Calculated properties

Task: estimate the PBEsol result for Li2CdSiSe4 in I-4, no. 82.
Answer: cell volume per atom 23.9 Å^3/atom

Task: estimate the PBEsol result for ZrTi9Ge6 in Amm2 (at 6 GPa).
Answer: cell volume per atom 15.4 Å^3/atom

Q: What does PBE give for NaCl-type TlBr (uniaxial strain ε = -1.2% along [001])?
A: The cell volume per atom is 38.4 Å^3/atom.
In the lab, unstrained TlBr (Pm-3m) shows a volume of 31.52 Å³/atom (diffraction).

Task: estimate the LDA result for ordered Ta0.75Nb0.25C in Pmm2, no. 25 (uniaxial strain ε = +0.5% along [001]).
Answer: cell volume per atom 11.2 Å^3/atom